Computed values

CaY5Cu2Zn2 (P4/mmm) was studied in DFT (r2SCAN), where its volume equals 24.7 A^3/atom.

As measured, Hg3OCl (C2/c) has a volume of 22.50 Å³/atom (diffraction). Within DFT (r2SCAN), poyarkovite (Hg3OCl) is found to have a volume of 23.3 A^3/atom.

Within r2SCAN+rVV10, monoclinic SiAs (C2/m) is found to have a volume of 22.9 A^3/atom.

Within hybrid DFT (HSE06), Na2Cd3O4 (Cm) is found to have a volume of 15.9 A^3/atom.

Within DFT (r2SCAN), AgC2O2 (C2/m) is found to have a volume of 13.0 A^3/atom.

ZrSn2O6 (Cmmm) was studied in DFT (r2SCAN), where its volume equals 12.4 A^3/atom.

orthorhombic magnesium tin nitride was studied in DFT (r2SCAN), where its volume equals 13.9 A^3/atom.

Measurements on GeSe (Pnma) find a volume of 22.91 Å³/atom (diffraction). Within r2SCAN+rVV10, germanium selenide (GeSe) (Cmc21) is found to have a volume of 23.9 A^3/atom.

Na5PrW4O16 (I41/a) (no spin) was studied in DFT (r2SCAN), where its volume equals 14.4 A^3/atom.

NaSc4P4 (P4/nmm) was studied in DFT (r2SCAN), where its volume equals 21.2 A^3/atom.

Ni3Be2Si4 (P-3m1) was studied in DFT (r2SCAN), where its volume equals 12.2 A^3/atom.

Li3Pt2Bi2 (Pmn21) was studied in r2SCAN+rVV10, where its volume equals 18.5 A^3/atom.

ScGeS3 (R-3) was studied in r2SCAN+rVV10, where its volume equals 21.7 A^3/atom.

Ta2H7SiAs3O18 (Pc) was studied in DFT (r2SCAN), where its volume equals 11.8 A^3/atom.

Within r2SCAN+rVV10, chromium sulfide bromide (CrSBr) (Pmmn) is found to have a volume of 22.2 A^3/atom.

In the lab, K2Se3 (Cmc21) shows a volume of 30.89 Å³/atom (diffraction). potassium triselenide (K2Se3) (Cmc21) was studied in r2SCAN+rVV10, where its volume equals 29.9 A^3/atom.

Within DFT (r2SCAN), Ba2RhO4 (I4/mmm) is found to have a volume of 15.3 A^3/atom.

In experiments on PbSb2O6 (P-31m), the volume is 14.54 Å³/atom (diffraction). Within r2SCAN+rVV10, PbSb2O6 (P-31m) is found to have a volume of 14.5 A^3/atom.

ZrNb6Zn (Pmmm) was studied in DFT (r2SCAN), where its volume equals 18.1 A^3/atom.

Ca5Mg2F12 (P-1) was studied in DFT (r2SCAN), where its volume equals 14.9 A^3/atom.

Within DFT (r2SCAN), LiTaN2 (I41/amd) is found to have a volume of 10.0 A^3/atom.

Within r2SCAN+rVV10, KNi2As2 (I4/mmm) is found to have a volume of 19.5 A^3/atom.

Within DFT (r2SCAN), AcSiH (Cmcm) is found to have a volume of 20.4 A^3/atom.

Within DFT (r2SCAN), YTiSi (P4/nmm) is found to have a volume of 20.7 A^3/atom.

Within DFT (r2SCAN), NiIrBeB (P3m1) is found to have a volume of 10.0 A^3/atom.

Rb2SbCl2F3 (Cmc21) was studied in DFT (r2SCAN), where its volume equals 24.8 A^3/atom.

Within hybrid DFT (HSE06), LiZrTeSe (P3m1) is found to have a volume of 22.2 A^3/atom.

PtGa2Te4 (I4/m) was studied in r2SCAN+rVV10, where its volume equals 29.0 A^3/atom.

SrIn3 (Pm-3m) was studied in DFT-PBEsol, where its volume equals 26.9 A^3/atom.

CsGaCr2O8 (C2/m) was studied in DFT (r2SCAN), where its volume equals 16.6 A^3/atom.

Within DFT (r2SCAN), Ca2Pd2Pt2As3 (I-4m2) is found to have a volume of 19.7 A^3/atom.

MnBr3 (R3) was studied in r2SCAN+rVV10, where its volume equals 27.1 A^3/atom.